Simulation summary

With DFT (PBEsol), we obtain for PbAl2ZrO6 [P-3m1] a volume of 12.1 Å³/atom.
With DFT (PBEsol), we obtain for orthorhombic NbV3Ni8 [Immm] (-0.5% (001) biaxial strain) a density of states within about 0.4 eV of the Fermi level of 0.753 states/eV per atom, an energy relative to the unstrained cell of 0.858 meV/atom and a mean in-plane stress, positive in tension of -2.469 GPa.
Measurements on unstrained CdSe (P63mc) find a volume of 28.05 Å³/atom (diffraction). With PET-OMat-S (machine-learned potential), we obtain for zinc-blende CdSe [F-43m] (-1% biaxial strain in the (110) plane) a volume of 29.6 Å³/atom.
Experiment gives TaGe2 (C40, P6222) at ambient pressure a band gap of 0 eV (a metal, no gap). With HSE12s, we obtain for C40 tantalum digermanide (at a pressure of 15 GPa) a calculated band gap of 0.00 eV.
With SCAN, we obtain for tetragonal TiRuIr6 [P4/mmm] a volume of 13.6 Å³/atom.
With r²SCAN0, we obtain for rhombohedral K2BaMo2O8 [R-3m] (uniaxial strain ∥ [1-100]: +1%) a calculated smallest direct gap of 7.205 eV.
With HISS, we obtain for tetragonal HfTa2Ru3 [P4/mmm] a calculated band gap of 0.00 eV.
Calculations on rhombohedral ZrSiC2 [R3m] with PBE0 yield a calculated band gap of 2.50 eV.
Calculations on tetragonal Ag2CuSbS4 [I-4] (with the lattice vectors of Ag2CuAsS4) with r2SCAN meta-GGA yield a calculated band gap of 0.25 eV.
In the lab, unstrained MgSe (zinc blende, F-43m) shows a band gap of 4.05 eV (300 K). Calculations on NiAs-type MgSe [P63/mmc] (+0.75% biaxial strain in the (0001) plane) with HSE12 yield a calculated smallest direct gap of 3.736 eV, an energy relative to the unstrained cell of 1.076 meV/atom and a mean in-plane stress, positive in tension of 1.171 GPa.
Calculations on LiIrSe2 [R-3m] with r2SCAN meta-GGA (remark: without LO-TO splitting) yield a top optical phonon of 209 cm-1.
With DD-r²SCANH, we obtain for NbOCl2Br [C2/m] (at 2 GPa) a calculated band gap of 3.74 eV.
With DFT (PBEsol), we obtain for orthorhombic FeRuB2 [Imm2] a transverse speed of sound in a polycrystal of 4.337 km/s and an elastic Debye temperature of 685.9 K.
In the lab, CoGe (P213) shows a band gap of 0 eV (metallic, no gap). With PBEsol+DMFT, we obtain for orthorhombic CoGe (cobalt monogermanide) [Pnma] a calculated band gap of 0.00 eV.
With PET-MAD-S 1.6 (machine-learned potential), we obtain for rhombohedral CsLi2ScBr6 [R-3] a volume of 34.2 Å³/atom.
With MACE-MPA-0 (machine-learned potential), we obtain for monoclinic PtNiAl2 [Cm] (remark: without LO-TO splitting) a top optical phonon of 343 cm-1.
Calculations on RbYLuF7 [Amm2] with r2SCAN meta-GGA yield a density of 4.772 g/cm³, a mean distance to the nearest neighbour of 2.264 Å, a lattice constant a of 4.312 Å, a lattice constant b of 6.934 Å, a lattice constant c of 11.22 Å and a mean distance from the Rb site to its 10 nearest neighbours of 3.059 Å.
With rev-vdW-DF2, we obtain for α-molybdenum ditelluride (-1% (0001) biaxial strain) an energy relative to the unstrained cell of 2.559 meV/atom and a mean in-plane stress, positive in tension of -1.563 GPa.
Calculations on Cd3Be3S5Te [P3m1] with SevenNet-0 (machine-learned potential) (remark: without LO-TO splitting) yield a top optical phonon of 665 cm-1.
With r2SCAN meta-GGA, we obtain for orthorhombic HfPd5 [Cmmm] (with the lattice vectors of TiPd5) (remark: without LO-TO splitting) a top optical phonon of 224 cm-1.
With DFT (PBEsol), we obtain for trigonal SrSc2ZrO6 [P-3m1] (remark: without LO-TO splitting) a top optical phonon of 795 cm-1.
With r2SCAN meta-GGA, we obtain for monoclinic CsKAgSb [P21/m] a lowest optical phonon at the zone centre (negative if imaginary) of 41.12 cm⁻¹.
Calculations on BaLuTe2 [R-3m] with MACE-MPA-0 (machine-learned potential) yield a bulk modulus of 41 GPa.
With DFT-LDA, we obtain for rhombohedral Ti2CrN [R-3m] (with the lattice vectors of Zr2CrN) a calculated band gap of 0.00 eV.
With DFT (PBEsol), we obtain for hexagonal La2LiZnSi2 [P-6m2] an elastic constant C33 of 82.11 GPa, an elastic constant C44 of 51.63 GPa, a Drude plasma energy (mean over directions) of 2.815 eV, a Drude plasma energy (in the basal plane) of 2.888 eV, a Drude plasma energy (along c) of 2.663 eV and a resistivity times mean free path, ρλ (mean over directions) of 23.38 10⁻¹⁶ Ω m².
Calculations on orthorhombic CaRh2C2 [Fddd] with MACE-MPA-0 (machine-learned potential) (remark: without LO-TO splitting) yield a top optical phonon of 614 cm-1.
With HSE06 hybrid DFT, we obtain for cubic NiAl2 [Fm-3m] a volume of 14.9 Å³/atom.
Calculations on monoclinic Ir2Ag5 [C2/m] with PET-OMAD-S (machine-learned potential) yield an energy of formation of 0.36 eV/atom.
In the lab, TaSe2 (P63/mmc) shows a volume of 21.67 Å³/atom (diffraction). With rVV10, we obtain for 1T-tantalum diselenide a volume of 22.8 Å³/atom.
Calculations on cubic Ca2PdAu [Fm-3m] with DFT (PBEsol) yield a density of states within about 0.2 eV of the Fermi level of 0.474 states/eV per atom, a mean Fermi velocity of 6.689 10⁵ m/s, a shear modulus (Hill average) of 25.68 GPa, a Young's modulus (Hill average) of 67.39 GPa, an elastic constant C11 of 87.70 GPa and an elastic constant C12 of 45.76 GPa.
With BLYP+D4, we obtain for AuGaTe2 [I-42d] an energy of formation of -0.16 eV/atom.
With DFT (PBEsol), we obtain for monoclinic HgZn3Te4 [Cm] a mean electron mass of 0.05 m_e.